Simulation summary

| Crystal | Space group | System | Method | Remark | Result | measured |
|---|---|---|---|---|---|---|
| Mg4Sn3SiP8 | P3m1 | - | DFT (PBE) | - | elastic stiffness constant C44 18.28 GPa | - |
| MoSSe | P63mc | - | r2SCAN meta-GGA | - | computed Eg 0.79 eV | MoSSe (P3m1): optical gap = 1.68 eV (film, 1 layer, photoluminescence) |
| Sr2SbNbO6 | Pmm2 | - | TPSS | - | computed minimum direct band gap 1.295 eV | - |
| SnSiO4 | Cmmm | +1.5% shear strain between [010] and [100] | DFT (PBEsol) | - | hole effective mass (harmonic mean over directions) 1.371 m_e; ΔE vs. the undeformed cell 0.430 meV per atom; τ 0.926 GPa | - |
| In3GaN4 | P3m1 | (0001) biaxial strain, ε = +1% | DFT (PBE) | - | out-of-plane strain ε⊥ for the (0001) orientation -0.644 % | - |
| CdZnF4 | Cmmm | pressurized to 12 GPa | DFT (PBE) | - | lowest optical phonon frequency at Γ (imaginary shown as negative) -96.12 cm-1 | - |
| A-type lanthana | - | +1% strain applied along the [0001] axis | r2SCAN+D3(BJ) | doubtful | electron effective mass m* 1.35 m_e | - |
| ZnAlPS | R3m | - | PET-OMAD-S (machine-learned potential) | without LO-TO splitting | top zone-centre optical mode 454 cm-1 | - |
| paraelectric lithium niobate | - | - | DFT (PBEsol) | - | V/N 10.6 A^3/atom | volume = 10.29 Å³/atom (diffraction) |
| PtSi | P213 | - | SevenNet-l3i5 (machine-learned potential) | without LO-TO splitting | top zone-centre optical mode 283 cm-1 | - |
| VSi2 | I4/mmm | on the lattice of MoSi2 | optB88-vdW | - | density of states within about 0.2 eV of the Fermi energy 0.438 states/eV per atom | - |
| Cu2NBr | C2 | at the lattice parameters of Cu2NCl | DFT (PBEsol) | - | ⟨dNN⟩ 2.017 Å; average distance from the Br site to its 4 nearest neighbors 2.469 Å | - |
| InGaO3 II | - | (0001) biaxial strain, ε = +2% | GW (G₀W₀@PBE) | - | computed Eg 2.64 eV | unstrained InGaO3 (β-Ga2O3 type, C2/m): band gap = 3.3 eV (approximate) |
| NiCu2Al2 | R3m | on the lattice of AgCu2Al2 | r2SCAN meta-GGA | - | density of states within about 0.2 eV of the Fermi energy 0.486 states/eV per atom | - |
| Mn2Co2N | P4/mmm | +2% biaxial strain in the (110) plane, other dimensions held | r2SCAN meta-GGA | - | net magnetization 1.96 μB per atom | - |
| WMo3S7Se | P3m1 | -4.5% uniaxial strain along [1-100], other dimensions held | PBE+D3(BJ) | - | ⟨dNN⟩ 2.379 Å; shortest bond length from S to its first coordination sphere 2.361 Å; d_max from S to its first coordination shell 2.405 Å | - |